{"formula": "UB2", "sg": "P6/mmm", "xc": "MACE-MPA-0 (a learned potential that was trained on PBE), at its own relaxed structure and not DFT's", "formation energy from the elements [eV atom⁻¹]": -0.59, "expt.": "formation enthalpy -161.6 kJ/mol (298 K)"}
{"formula": "orthorhombic LuFeO3", "case": "structure optimized with r2SCAN+U", "xc": "HSE06", "theoretical band-gap energy [eV]": 3.70, "expt.": "optical gap 2.06 eV (orthorhombic perovskite, powder, UV-visible absorbance)"}
{"formula": "fluorite CdF2", "sg": "Fm-3m", "xc": "vdW-DF2", "remark": "without LO-TO splitting", "highest Γ-point phonon frequency [cm⁻¹]": 286, "expt.": "highest zone-centre phonon 315 cm⁻¹ (300 K, Raman scattering)"}
{"formula": "NaI", "sg": "Fm-3m", "xc": "MS2", "second-order elastic constant C33 [GPa]": 33.3, "second-order elastic constant C44 [GPa]": 8.2, "second-order elastic constant C66 [GPa]": 8.2, "expt.": "C44 7.37 GPa (single crystal, 293 K, ultrasonic)"}
{"formula": "BiO(IO3)", "sg": "Pca21", "case": "based on the r²SCAN-rVV10 crystal structure", "xc": "B3LYP", "theoretical band-gap energy [eV]": 3.96, "expt.": "optical gap 3.13 eV (orthorhombic, powder, indirect, Tauc plot, UV-vis diffuse reflectance)"}
{"formula": "LiAlO2", "sg": "P41212", "xc": "revPBE+D3", "theoretical minimum direct band gap [eV]": 4.93}
{"formula": "dolomite CaMg(CO3)2", "sg": "R-3", "xc": "GGA-PBEsol", "formation energy from the elements [eV atom⁻¹]": -2.24, "expt.": "formation enthalpy -556 kcal/mol (298 K)"}
{"formula": "Cu", "sg": "Fm-3m", "xc": "PET-MAD, Reuss's bound at 300 K, on a structure that the potential relaxed and DFT didn't", "incompressibility [GPa]": 123, "expt.": "bulk modulus 137.8 GPa"}
{"formula": "CsCuS6", "sg": "P-1", "xc": "r2SCAN0", "theoretical band-gap energy [eV]": 3.00, "expt.": "band gap 2.2 eV"}
{"formula": "NbCo3", "sg": "P63mc", "xc": "LAK", "magnetization M [μB/atom]": 1.50, "expt.": "NbCo3 (C15, Fd-3m): saturation moment per atom 0.128 μB"}
{"formula": "Zr2Co", "sg": "I4/mcm", "xc": "PBE+D3", "volume [A^3/atom]": 17.7, "expt.": "volume 18.62 Å³/atom (diffraction)"}
{"formula": "BaFeF4", "sg": "Cmc21", "xc": "RPBE", "remark": "in its own antiferromagnetic order", "magnetization M [μB/atom]": 0.00}
{"formula": "Pb7O4(BO3)Br3", "sg": "C2/c", "xc": "GGA-PBE", "remark": "it relaxed far from the starting structure", "volume [A^3/atom]": 23.2, "expt.": "volume 21.17 Å³/atom (293 K, diffraction)"}
{"formula": "wurtzite CuH", "xc": "BEEF-vdW", "modulus of elasticity in shear (isotropic) [GPa]": 29.6, "Young's modulus of a randomly oriented polycrystal [GPa]": 80.5, "isotropic Poisson ratio ν": 0.358, "second-order elastic constant C11 [GPa]": 134, "second-order elastic constant C12 [GPa]": 74.5, "second-order elastic constant C13 [GPa]": 75.3}
{"formula": "sillenite Bi12SiO20", "xc": "BEEF-vdW", "cell parameter a [Å]": 10.336, "expt.": "a = 10.1 Å (cubic, single crystal)"}
{"formula": "MnAl2O4 spinel", "xc": "LDA", "remark": "in its own antiferromagnetic order", "magnetization M [μB/atom]": 0.00}